First-principles data

Task: estimate the r2SCAN result for K2TeI6 (Fm-3m).
Answer: volume 44.6 Å³/atom

Task: estimate the r2SCAN result for Cu3O4 (P21/c).
Answer: volume 10.1 Å³/atom

Task: estimate the r2SCAN result for CsTi2Se2 (I4/mmm).
Answer: volume 25.7 Å³/atom

Q: What does PBE give for CsCaAs (P4/nmm)?
A: The volume is 37.8 Å³/atom.

Q: What does r2SCAN give for Zr3Ti2Sn3 (P63/mcm)?
A: The volume is 21.0 Å³/atom.

Experimentally, ThCl4 (I41/amd) has a volume of 26.98 Å³/atom (diffraction).
Task: estimate the PBE result for thorium tetrachloride (I41/amd).
Answer: volume 28.5 Å³/atom

Task: estimate the r²SCAN+U result for Rb2Mn3F6 (R-3m).
Answer: volume 29.5 Å³/atom

Q: What does r²SCAN+rVV10 give for Tl2HgI4 (Pnma)?
A: The volume is 41.6 Å³/atom.